crystal & space group & system & functional & remark & result & experiment \\
\hline
CoNi$_3$Si$_4$ & R3 & +1% biaxial strain in the (0001) plane & GGA-PBE & - & unit cell dimension a 6.425 Å; c 7.657 Å; density 6.322 g/cm^3; mean distance to the closest neighbouring atom 2.362 Å; min. Co–1NN distance 2.308 Å; longest Co bond length in the first coordination shell 2.419 Å & - \\
Sn4S2TeSe & Pm & +2.4% biaxial strain in the (001) plane, other dimensions held & optB88-vdW & - & calculated minimum direct band gap 0.811 eV & - \\
fct FePt & - & +0.8% biaxial strain in the (001) plane & GGA-PBE & - & net magnetization 1.7 μB per atom & unstrained FePt (P4/mmm): net moment = 1.7 μB/atom \\
Ga$_3$InO$_6$ & Cm & +0.5% biaxial strain in the (010) plane & GGA-PBEsol & - & longest Ga bond length in the first coordination shell 2.166 Å; lattice strain Δd/d$_0$ of the (010) planes -0.189 % & - \\
InAl2Sb3 & Imm2 & - & r²SCAN & - & density 4.726 g/cm^3; mean distance to the closest neighbouring atom 2.697 Å; unit cell dimension a 4.454 Å; cell parameter along the b axis 13.36 Å; c 6.307 Å; average distance from the Al site to its 4 nearest neighbors 2.683 Å & - \\
FeLa$_2$O$_6$Ti & P4/mmm & - & MACE-MPA-0 (machine-learned potential) & without LO-TO splitting & top zone-centre optical mode 604 cm⁻¹ & - \\
BaO$_6$SrTi$_2$ & P4mm & -1.5% biaxial strain in the (001) plane & CHGNet 0.3.0 (machine-learned potential) & - & atomic volume 13 Å³/atom & - \\
CuF2 & - & sheet, on the lattice of AgF2 & HSE & - & calculated band gap 3.8 eV & - \\
K$_2$PbSiTe$_4$ & C2/m & +1.5% biaxial strain in the (001) plane & GGA-PBE & - & longest Te bond length in the first coordination shell 2.861 Å; lattice strain Δd/d$_0$ of the (001) planes -1.051 % & - \\
NaAlSi & P4/nmm & - & GGA-PBEsol & doubtful & near-Fermi-level density of states (DOS, window half-width ≈ 0.2 eV) 0.140 states/eV per atom & - \\
CSi2 & I-4m2 & - & GGA-PBEsol & - & calculated band gap 0.0 eV & - \\
InN$_4$SbSr$_2$ & C2/m & -1.5% biaxial strain in the (001) plane & GGA-PBE & - & atomic volume 15 Å³/atom & - \\
CdSiZn & P$\bar{6}$m2 & - & GGA-PBE & - & unit cell dimension a 4.205 Å; density 5.864 g/cm^3; mean distance to the closest neighbouring atom 2.621 Å & - \\
Al$_2$N$_7$Sc$_5$ & R$\bar{3}$m & +2% uniaxial strain along [0001] & GGA-PBE & - & directionally averaged hole effective mass (harmonic mean) 0.469 m₀; E$_{strained}$ − E$_{unstrained}$ 5.534 meV atom⁻¹; uniaxial tensile stress (negative in compression) 8.535 GPa & - \\
Br$_2$CdHNa & Pmmm & on the lattice of NaZnHBr2 & GGA-PBEsol & - & effective mass of electrons 0.62 m₀ & - \\
Al$_5$Ga$_3$Sr$_2$ & P2 & - & GGA-PBEsol & - & atomic volume 21 Å³/atom & - \\
CdHg$_2$Se$_8$Zn$_5$ & Pm & - & PBE0@PBE & - & calculated band gap 2.1 eV & - \\
CoZnZr$_6$ & Pm$\bar{3}$ & - & GGA-PBE & - & near-Fermi-level density of states (DOS, window half-width ≈ 0.2 eV) 1.405 states/eV per atom & - \\
Ge$_3$N$_8$Si$_3$ & R$\bar{3}$m & - & HSE06@PBE & - & calculated minimum direct band gap 2.941 eV & - \\
Mo$_2$N$_3$Ta & P6$_3$/mmc & - & GGA-PBEsol & - & near-Fermi-level density of states (DOS, window half-width ≈ 0.4 eV) 0.415 states/eV per atom; energy relative to the P$\bar{6}$m2 ordering 0.969 meV atom⁻¹ & - \\
C$_6$GeSi$_6$Sn & R3m & - & GGA-PBE & - & enthalpy of formation 0.2 eV per atom & - \\
Cl$_3$HgRb & Pm$\bar{3}$m & on the lattice of KHgCl3 & r²SCAN & - & mean distance to the closest neighbouring atom 2.857 Å; average distance from the Rb site to its 12 nearest neighbors 3.731 Å & - \\
SSeSn & Cm & +0.8% biaxial strain in the (001) plane & PET-OMat-S+D3(BJ) (machine-learned potential) & - & E$_{strained}$ − E$_{unstrained}$ 1.174 meV atom⁻¹; mean in-plane normal stress in the tension-positive convention 0.858 GPa & - \\
AuCu3-type MgPd$_3$ & - & - & r²SCAN & - & near-Fermi-level density of states (DOS, window half-width ≈ 0.2 eV) 0.912 states/eV per atom & - \\